magnesium silicide (Mg₂Si) (Fm-3m), +1% biaxial strain in the (001) plane
functional: r2SCAN meta-GGA
energy relative to the unstrained cell: 1.866 meV/atom
mean in-plane stress, positive in tension: 1.396 GPa

N₂PW₃ (R32)
functional: PET-OMAD-S (machine-learned potential)
elastic Debye temperature: 329.6 K

BeCdGe2As4 (I-4)
functional: PET-OMAD-S (machine-learned potential)
energy of formation: -0.08 eV/atom

Cu₂GaZr (P6₃/mmc)
functional: WC
density of states within about 0.2 eV of the Fermi level: 0.452 states/eV per atom

AgCuSn (Cc), on the lattice of AgCuAl
functional: GGA-PBEsol
phonon-limited resistivity at 300 K: 7.4 μΩ cm

NiPdTe₄ (P2/m), +4.5% shear strain between [001] and [010]
functional: HSE06+D3(BJ)
density of states within about 0.2 eV of the Fermi level: 0.352 states/eV per atom
energy relative to the unstrained cell: 7.555 meV/atom
shear stress: 2.408 GPa

NiSiTa (F-43m)
functional: MACE-MPA-0 (machine-learned potential)
energy of formation: -0.36 eV/atom

pyrite-type magnesium peroxide
functional: GGA-PBEsol
Poisson's ratio (Hill average): 0.238
longitudinal speed of sound in a polycrystal: 8.725 km/s
transverse speed of sound in a polycrystal: 5.113 km/s
elastic Debye temperature: 797.5 K

I₆Na₂PbSr (R3)
functional: GGA-PBEsol
calculated smallest direct gap: 3.357 eV

Mo₅W₄ (P-3m1)
functional: GGA-PBEsol
volume: 15.5 Å³/atom

IrLaSr (P3m1)
functional: HSE06 hybrid DFT
remark: doubtful
mean Fermi velocity: 4.016 10⁵ m/s

Al₂LiNaS₄ (I-4), on the lattice of LiAgAl2S4
functional: r2SCAN meta-GGA
mean distance to the nearest neighbour: 2.313 Å
mean distance from the Na site to its 4 nearest neighbours: 2.610 Å

Bi₂CaMg₂ (P-3m1)
functional: r2SCAN meta-GGA
lattice constant a: 4.747 Å
lattice constant c: 7.704 Å
density: 5.595 g/cm³
mean distance to the nearest neighbour: 2.996 Å
shortest distance from Bi to its first shell of neighbours: 2.915 Å
longest distance from Bi to its first shell of neighbours: 3.318 Å
lab value: a = 4.733, c = 7.678 Å (CaAl2Si2 type, trigonal, 300 K, neutron powder diffraction), density 5.8 g/cm³ (Al2CaSi2 type, direct density measurement)

Ba3MgO (Pm-3m), -2% biaxial strain in the (001) plane
functional: HSE06 hybrid DFT
volume: 35.1 Å³/atom

Al₃IrNi₂Y₃ (P-62m), on the lattice of Y3IrPd2Al3
functional: SCAN
calculated band gap: 0.00 eV

zinc titanium nitride (ZnTiN₂) (P3m1)
functional: GLLB-SC
hole mass (harmonic mean over directions): 0.420 m_e